Within AM05, La2Y2O4TeSe in Amm2, #38 is found to have a mean electronic relative permittivity of 6.701 and a long-wavelength refractive index (mean over directions) of 2.589.
Within sX-LDA, HfZr3O8 in I-42m (remark: doubtful: it includes the strain energy of another functional's geometry) is found to have an energy of mixing from HfO2 and ZrO2 in the P42/nmc structure of 0.769 meV/atom.
Measurements on NaSnAs (P63mc) find a smallest direct gap of 0.76 eV (powder, diffuse reflectance). NaSnAs in P6_3mc, #186 was studied in HSE06+D3(BJ), where its calculated smallest direct gap equals 1.045 eV.
ordered Cd0.25Hg0.75Te0.75Se0.25 in Cm, #8 was studied in PET-OMat-S (machine-learned potential), where its volume equals 35 Å³ per atom.
Co4CuAgAl2 in Cmmm, #65 (biaxial ε_∥ = +4.5%, (001) plane) was studied in optB88-vdW, where its net magnetic moment equals 0.5 μB per atom.
Ba2SrAs2 in P-3m1, #164 (biaxial ε_∥ = +0.75%, (0001) plane) was studied in DFT-PBEsol, where its lowest optical phonon at the zone centre (negative if imaginary) equals 70.20 cm⁻¹.
CsBaGaCl6 in P312 was studied in DFT-PBEsol, where its mean electron effective mass equals 0.83 electron masses.
Within r2SCAN+D3(BJ), ordered SrBr0.75Cl1.25 in Pm, #6 is found to have a calculated smallest direct gap of 5.599 eV.
Sr4PbTe5 in I4/m, #87 was studied in SOGGA11, where its mean electron effective mass equals 0.37 electron masses.
Within WC, HfPt2 in Fmmm, #69 is found to have a density of states within about 0.4 eV of the Fermi level of 0.647 states/eV per atom.
CsLuScF7 in Amm2 was studied in DFT-r2SCAN, where its lattice constant a equals 4.227 Å, its lattice constant b equals 6.702 Å, its lattice constant c equals 11.20 Å, its density equals 5.084 g/cm³ and its mean distance to the nearest neighbour equals 2.193 Å.
Within DFT-HSE06, Ba2LaBiO6 in C2/m, #12 ([010] axis strained by -4.5%, remaining dimensions unchanged) (remark: without LO-TO splitting) is found to have a highest zone-center phonon frequency of 712 cm⁻¹.
Within DFT-PBEsol, BeSe in P4_2/mnm, #136 is found to have a volume of 18 Å³ per atom.
ZrRhAl2 in Cmcm, #63 was studied in DFT-HSE06, where its calculated band gap equals 0.0 eV.
Within GFN1-xTB (tight binding), ordered AlP0.5As0.25Sb0.25 in Pmm2, #25 is found to have a transverse speed of sound in a polycrystal of 2.898 km/s and an elastic Debye temperature of 343.7 K.
VCu2Zn in P4/mmm, #123 was studied in DFT-PBEsol (remark: without LO-TO splitting), where its highest zone-center phonon frequency equals 261 cm⁻¹.
Ca2ZnIn3 in Cm was studied in DFT-r2SCAN, where its volume equals 25 Å³ per atom.
Within DFT (LDA), CoIrAg in I4mm, #107 is found to have a density of states within about 0.2 eV of the Fermi level of 1.243 states/eV per atom, a mean Fermi velocity of 2.565 10⁵ m/s, a spin polarisation near the Fermi level of 6.86 % and a largest spin moment on one atom of 0.836 μB.
ScSnSbTe4 in R3m, #160 (uniaxial strain ∥ [0001]: -1%) was studied in r2SCAN+rVV10, where its volume equals 31 Å³ per atom.
In5AlP4As2 in P3m1, #156 (biaxial ε_∥ = +2.4%, (0001) plane) was studied in DD-RSH-CAM, where its calculated smallest direct gap equals 1.130 eV.
In the lab, SnO2 (cassiterite, P42/mnm) shows a density of 6.9 g/cm³ (average for mineral). Within DFT-r2SCAN, SnO2 in Pnma is found to have a density of 6.327 g/cm³, a mean distance to the nearest neighbour of 2.051 Å, a lattice constant a of 10.10 Å, a lattice constant b of 3.194 Å, a lattice constant c of 4.908 Å and a mean distance from the Sn site to its 6 nearest neighbours of 2.077 Å.
Within HISS, Fr2CuAgS3O in Cm, #8 is found to have a calculated band gap of 2.3 eV.
Within MS2, ordered Ta0.5Nb0.5W0.5Mo0.5 in F-43m, #216 is found to have a volume of 17 Å³ per atom.
MgY2 in P4/mmm was studied in DFT-HSE06, where its volume equals 30 Å³ per atom.
Within PET-OMat-S (machine-learned potential), CdAg2ZrS4 in I-4, #82 (remark: without LO-TO splitting) is found to have a highest zone-center phonon frequency of 352 cm⁻¹.
Within WC, LaRuIrP2 in I-4m2 is found to have a density of states within about 0.2 eV of the Fermi level of 0.422 states/eV per atom.
TiMo4AlC2 in P-6m2, #187 was studied in DFT-PBEsol, where its formation energy equals -0.2 eV per atom.
Sr4GeTeI2 in P2/m (-3% uniaxial strain along [100]) was studied in r2SCAN-L, where its volume equals 38 Å³ per atom.
Within DFT-HSE06, CaZrIr2Al in I-4m2 is found to have a density of states within about 0.2 eV of the Fermi level of 0.371 states/eV per atom, a shear modulus (Hill average) of 32.48 GPa, a Young's modulus (Hill average) of 89.82 GPa, an elastic constant C11 of 147.6 GPa, an elastic constant C12 of 110.3 GPa and an elastic constant C13 of 108.6 GPa.
Zr2MoAu in Fm-3m, #225 was studied in DFT-HSE06, where its elastic constant C44 equals 62.32 GPa, its Poisson's ratio (Hill average) equals 0.344, its longitudinal speed of sound in a polycrystal equals 4.714 km/s, its transverse speed of sound in a polycrystal equals 2.297 km/s and its elastic Debye temperature equals 288.3 K.
Within HSEsol, Li2Ga2SSe3 in C2 is found to have a volume of 22 Å³ per atom.
Lu2In2S in R-3m, #166 (lattice parameters set to Sc2In2S values) was studied in PBEsol+SOC, where its density of states within about 0.2 eV of the Fermi level equals 0.520 states/eV per atom.